* MnFeAl (P4/nmm, tetragonal): PET-OMat-S (machine-learned potential) V/N 11.8 Å^3/atom
* RbAgTe (P63/mmc, hexagonal): DFT (r2SCAN) V/N 34.5 Å^3/atom
* In2GeTe (I-42d, tetragonal), -1.6% (001) biaxial strain: HISS V/N 31.6 Å^3/atom
* ScAuO2 (R-3m): hybrid DFT (HSE06) V/N 13.9 Å^3/atom
* BaRhNiGa2 (I-4m2, tetragonal): rSCAN V/N 20.8 Å^3/atom
* Ta2Nb3CN4 (P-6m2, hexagonal): DFT (PBEsol) V/N 10.8 Å^3/atom
* GeSiC (Imm2, orthorhombic): r2SCAN+rVV10 V/N 14.2 Å^3/atom
* BiCuSeO (P4/nmm, tetragonal): LDA+SOC V/N 16.5 Å^3/atom
* wurtzite ZnSe (P63mc, hexagonal): Stillinger-Weber (force field) V/N 22.8 Å^3/atom [experiment: volume 22.39 Å³/atom (diffraction)]
* InAl4NAs4 (R3m, rhombohedral): DFT (PBEsol) V/N 21.2 Å^3/atom
* TiAuIn (F-43m, cubic), +3% (001) biaxial strain: DFT (PBEsol) V/N 20.8 Å^3/atom
* Ca2PdZn2 (Immm, orthorhombic): vdW-DF-cx V/N 21.1 Å^3/atom